InAg<sub>2</sub>Lu (Fm-3m, No. 225) (using the ScAg<sub>2</sub>In cell parameters) was studied in r2SCAN meta-GGA, where its electron-phonon coupling constant λ equals 0.322 and its electrons' mean free path at 300 K equals 10.36 nm.

Within PET-OMat-S (machine-learned potential), Ga<sub>3</sub>InAsSb<sub>3</sub> (R3m, No. 160) (biaxial ε<sub>∥</sub> = -4.5%, (0001) plane) (remark: without LO-TO splitting) is found to have a top optical phonon of 243 cm⁻¹.

Within HISS+SOC, ZrGaInZnN<sub>4</sub> (Pm, No. 6) is found to have a volume of 13.3 Å³ per atom.

KTlCu4Nb2S8 (Pm) (+2% biaxial strain in the (100) plane) was studied in TM, where its calculated smallest direct gap equals 1.626 eV.

SnGeS<sub>4</sub> (I-4, No. 82) was studied in HSE06 hybrid DFT, where its lattice constant a equals 5.893 Å, its lattice constant c equals 9.376 Å, its density equals 3.260 g/cm³, its mean distance to the nearest neighbour equals 2.252 Å, its shortest distance from S to its first shell of neighbours equals 2.220 Å and its longest distance from S to its first shell of neighbours equals 2.411 Å.

Ag<sub>3</sub>LaSi<sub>2</sub> (Cmmm, No. 65) was studied in PET-MAD-S 1.6 (machine-learned potential), where its volume equals 19.5 Å³ per atom.

ZnBaOTe (P6<sub>3</sub>mc, No. 186) was studied in PBEsol+U, where its calculated smallest direct gap equals 2.035 eV.

Within HSE06+D3, CH<sub>4</sub> (C2/c, No. 15) (external pressure of 2 GPa) is found to have a volume of 7.1 Å³ per atom.

Within BEEF-vdW, GaAlK<sub>2</sub>Te<sub>4</sub> (I-42m, No. 121) is found to have a bulk modulus of 19 GPa.

Within GAM, Fe<sub>4</sub>Y<sub>2</sub>SiGe<sub>3</sub> (Amm2, No. 38) (remark: doubtful: it relaxed to a cell whose proportions differ from the given one's by over 8%) is found to have a volume of 16.2 Å³ per atom.

LaCoCu2 (R3m) was studied in DFT (PBEsol), where its density of states within about 0.2 eV of the Fermi level equals 0.882 states/eV per atom, its mean Fermi velocity equals 2.918 10⁵ m/s, its shear modulus (Hill average) equals 30.31 GPa, its Young's modulus (Hill average) equals 81.36 GPa, its elastic constant C11 equals 164.9 GPa and its elastic constant C12 equals 52.51 GPa.

Within HISS, AlCaSr<sub>2</sub> (P4mm, No. 99) is found to have a lowest optical phonon at the zone centre (negative if imaginary) of 59.35 cm⁻¹.

Within PET-OMat-S (machine-learned potential), Ga<sub>2</sub>In<sub>4</sub>N<sub>5</sub>As (P3m1, No. 156) is found to have an energy of formation of 0.02 eV per atom.

cubic BN (-1% strain applied along the [111] axis) was studied in non-SCC DFTB (tight binding), where its volume equals 6.3 Å³ per atom. Experimentally, unstrained BN (F-43m) has a volume of 5.91 Å³/atom (diffraction).

CdSe (P4<sub>2</sub>/mnm, No. 136) was studied in r2SCAN+D3(BJ)-ATM (remark: doubtful), where its mean electronic relative permittivity equals 6.061 and its long-wavelength refractive index (mean over directions) equals 2.462. Experiment gives CdSe (P63mc) an electronic permittivity of 5.8 (optical dielectric constant). Experiment gives CdSe (phase not stated) a refractive index of 2.45 (over 1-8 um).

InGaSrS<sub>4</sub> (P4/nbm, No. 125) was studied in r2SCAN meta-GGA, where its volume equals 24.9 Å³ per atom.

SnBi<sub>2</sub>SrO<sub>6</sub> (R3, No. 146) was studied in MACE-MPA-0 (machine-learned potential), where its energy of formation equals -1.83 eV per atom.

Au<sub>2</sub>Se (P-3m1, No. 164) was studied in PBEsol+SOC, where its density of states within about 0.2 eV of the Fermi level equals 0.548 states/eV per atom and its mean Fermi velocity equals 8.436 10⁵ m/s.

LaZr2Ni (P4/mmm) was studied in PET-OMat-S (machine-learned potential), where its shear modulus (Hill average) equals 22.01 GPa, its Young's modulus (Hill average) equals 59.34 GPa, its elastic constant C11 equals 109.8 GPa, its elastic constant C12 equals 40.59 GPa, its elastic constant C13 equals 51.43 GPa and its elastic constant C33 equals 81.22 GPa.

AlZnB<sub>4</sub> (P6/mmm, No. 191) was studied in HSE06 hybrid DFT, where its density of states within about 0.2 eV of the Fermi level equals 0.099 states/eV per atom.

Sn2Ge7Si (Imm2) was studied in r2SCAN meta-GGA, where its volume equals 24.8 Å³ per atom.

Within r2SCAN meta-GGA, YRh3Al2 (P6/mmm) is found to have an energy of formation of -0.95 eV per atom.

BaGaAlSe4 (P4/nbm) (+1.5% biaxial strain in the (001) plane) was studied in rev-vdW-DF2, where its energy relative to the unstrained cell equals 2.326 meV/atom and its mean in-plane stress, positive in tension equals 0.832 GPa.

half-Heusler TiIrSb (F-43m) was studied in AM05 (remark: without LO-TO splitting), where its top optical phonon equals 230 cm⁻¹.

Within DFT (PBEsol), Cr3WSb8 (P422) is found to have a volume of 19.9 Å³ per atom.

Within SevenNet-0 (machine-learned potential), Pb<sub>5</sub>Se<sub>4</sub>Te (C2/m, No. 12) (+1.5% strain applied along the [001] axis) is found to have a volume of 31.3 Å³ per atom.

Within QSGW, Al3P2As (P3m1) is found to have a calculated band gap of 2.35 eV.

Within HSE06 hybrid DFT, Ti<sub>4</sub>Si<sub>2</sub>CN (P-3m1, No. 164) is found to have an elastic constant C33 of 389.6 GPa, an elastic constant C44 of 163.6 GPa, a Poisson's ratio (Hill average) of 0.216, a longitudinal speed of sound in a polycrystal of 9.017 km/s, a transverse speed of sound in a polycrystal of 5.426 km/s and an elastic Debye temperature of 772.8 K.

Li<sub>3</sub>Sb (Fm-3m, No. 225) (biaxial ε<sub>∥</sub> = +2%, (001) plane) was studied in G0W0+BSE, where its refractive index at 589 nm with excitons equals 3.767.

NbHfCN (I4<sub>1</sub>md, No. 109) was studied in HISS, where its volume equals 11.3 Å³ per atom.

InPd<sub>6</sub>Sb (P-6m2, No. 187) was studied in DFT (PBEsol), where its elastic constant C33 equals 283.6 GPa, its elastic constant C44 equals 29.58 GPa, its Poisson's ratio (Hill average) equals 0.376, its longitudinal speed of sound in a polycrystal equals 4.561 km/s, its transverse speed of sound in a polycrystal equals 2.037 km/s and its elastic Debye temperature equals 273.3 K.

La2AuCuGe2 (P-6m2) was studied in HSE06 hybrid DFT, where its bulk modulus equals 83 GPa.